optB86b-vdW run on La3Si2 (space group P4/mbm), at 1 GPa finished: density of states within about 0.2 eV of the Fermi energy = 1.096 states/eV per atom
DFT-PBE run on AuCGeNb (space group R3m, no. 160) finished: density of states within about 0.2 eV of the Fermi energy = 0.423 states/eV per atom, Fermi-surface average of v_F = 5.144 10⁵ m/s
DFT-r2SCAN run on BiNi3Si5 (space group P3m1, no. 156) finished: density of states within about 0.2 eV of the Fermi energy = 0.225 states/eV per atom
DFT (LDA) run on β-molybdenum digermanide finished: density of states within about 0.2 eV of the Fermi energy = 0.251 states/eV per atom, Fermi-surface average of v_F = 4.014 10⁵ m/s
DFT-r2SCAN run on calcite-type vanadium(III) borate (space group R-3c, no. 167), spin polarisation off finished: density of states within about 0.2 eV of the Fermi energy = 1.396 states/eV per atom
DFT-PBE run on Hf3Pd (space group P6_3/mmc, no. 194), under an applied pressure of 5 GPa finished: density of states within about 0.2 eV of the Fermi energy = 1.050 states/eV per atom
DFT-PBE run on Co2Ni3Ru3 (space group P-4m2, no. 115), cell parameters taken from Fe3Co2Ni3 finished: density of states within about 0.2 eV of the Fermi energy = 1.364 states/eV per atom, spin polarization near E_F = -22.93 %, maximum spin magnetic moment on a single atom = 0.970 Bohr magnetons
DFT-PBE run on BInP2 (space group R3m, no. 160) finished: density of states within about 0.2 eV of the Fermi energy = 0.077 states/eV per atom
PW91 run on copper indium oxide (CuInO2) (space group P-6m2, no. 187) finished: density of states within about 0.2 eV of the Fermi energy = 0.451 states/eV per atom, Fermi-surface average of v_F = 2.591 10⁵ m/s, spin polarization near E_F = -52.15 %, maximum spin magnetic moment on a single atom = 0.196 Bohr magnetons
DFT (LDA) run on Pt3SSe5 (space group P3m1, no. 156), +1% equibiaxial strain in (0001) finished: density of states within about 0.2 eV of the Fermi energy = 0.233 states/eV per atom, energy difference ΔE with respect to the unstrained lattice = 1.938 meV/atom, mean in-plane stress (negative in compression) = 1.684 GPa
LAK run on FeRu2Sn (space group Fm-3m, no. 225) finished: density of states within about 0.2 eV of the Fermi energy = 0.435 states/eV per atom, Fermi-surface average of v_F = 5.032 10⁵ m/s, spin polarization near E_F = -4.40 %, maximum spin magnetic moment on a single atom = 3.370 Bohr magnetons; vs experimental value: ordered moment 3.16 μB (for Fe, 15 K, neutron powder diffraction)
DFT-r2SCAN run on LiPd2Sn (space group Fm-3m, no. 225) finished: density of states within about 0.2 eV of the Fermi energy = 0.378 states/eV per atom, Fermi-surface average of v_F = 9.166 10⁵ m/s